{"formula": "ZrNi2Cu", "sg": "I4/mmm, No. 139", "xc": "GGA-PBEsol", "bulk resistivity × MFP, directional mean [10⁻¹⁶ Ω m²]": 13.11, "in-plane ρλ product [10⁻¹⁶ Ω m²]": 12.87, "ρλ product along [001] [10⁻¹⁶ Ω m²]": 13.64, "νH": 0.326, "longitudinal wave speed cL in a polycrystal [km s⁻¹]": 5.572, "aggregate shear-wave velocity VS [km s⁻¹]": 2.830}
{"formula": "ScSbO4", "sg": "I4_1/a, No. 88", "xc": "MACE-MPA-0 (machine-learned potential)", "remark": "without LO-TO splitting", "highest optical phonon frequency at Γ [cm⁻¹]": 708}
{"formula": "SnZnSe2", "sg": "R3m, No. 160", "case": "pressure: 2 GPa", "xc": "r²SCAN+D3(BJ)", "mean atomic volume [Å^3/atom]": 25.5}
{"formula": "MgSbSe2I", "sg": "C2/m, No. 12", "case": "uniaxial strain ∥ [100]: +0.8%", "xc": "GGA-PBEsol", "remark": "without LO-TO splitting", "highest optical phonon frequency at Γ [cm⁻¹]": 275}
{"formula": "Ti3N2O3", "sg": "Cmcm, No. 63", "xc": "Hartree-Fock+SOC", "calculated direct gap Eg,dir [eV]": 10.89}
{"formula": "HfTaNb7", "sg": "Cm, No. 8", "xc": "r²SCAN+D3(BJ)", "mean atomic volume [Å^3/atom]": 18.1}
{"formula": "Ti2InC", "sg": "P6_3/mmc, No. 194", "case": "uniaxial strain ∥ [0001]: -1.5%", "xc": "PET-OMat-S (machine-learned potential)", "mean atomic volume [Å^3/atom]": 15.0}
{"formula": "Rb2CaCd2O4", "sg": "C2/m, No. 12", "xc": "GGA-PBEsol", "bulk modulus B [GPa]": 49}
{"formula": "TeN2", "sg": "Fd-3m, No. 227", "case": "using the WN2 cell parameters", "xc": "PET-OMAD-S (machine-learned potential)", "frequency of the lowest Γ-point optical mode (negative values denote imaginary frequencies) [cm⁻¹]": -334.4}
{"formula": "Nb5Mo", "sg": "Cmmm, No. 65", "case": "uniaxial strain ∥ [010]: -3.6%, transverse dimensions constant", "xc": "r2SCAN meta-GGA", "remark": "without LO-TO splitting", "highest optical phonon frequency at Γ [cm⁻¹]": 250}
{"formula": "CsTl2I3", "sg": "P-3m1, No. 164", "xc": "WC", "elastic stiffness c13 [GPa]": 13.65, "elastic stiffness c33 [GPa]": 18.99, "elastic stiffness c44 [GPa]": 12.51, "νH": 0.323, "longitudinal wave speed cL in a polycrystal [km s⁻¹]": 2.025, "aggregate shear-wave velocity VS [km s⁻¹]": 1.036}
{"formula": "YAuTe2", "sg": "R-3m, No. 166", "xc": "GGA-PBEsol", "remark": "doubtful", "⟨ε∞⟩": 8.439, "isotropically averaged refractive index n(λ → ∞)": 2.905}
{"formula": "Sc3GaAlN5", "sg": "R3m", "xc": "HSE06 hybrid DFT", "calculated energy gap [eV]": 3.49}
{"formula": "Na3TlI4", "sg": "Cmmm", "xc": "DFT-LDA", "total (electronic + ionic) dielectric constant": 9.3}
{"formula": "Cs2SrMnBr6", "sg": "P-3m1, No. 164", "xc": "r²SCAN+rVV10", "magnetization M [Bohr magnetons per atom]": 0.50}
{"formula": "half-Heusler TiPdGe", "case": "(110) in-plane biaxial strain of +1.5%", "xc": "DFT-LDA", "mean atomic volume [Å^3/atom]": 16.8, "experiment": "unstrained TiPdGe (P-62m): volume = 15.52 Å³/atom (293 K, diffraction)"}